α-Rb2Al2O(BO3)2: theory against experiment

Volume: calculated: r2SCAN 14.91 Å³/atom | expt.: 14.91 Å³/atom (293 K, diffraction)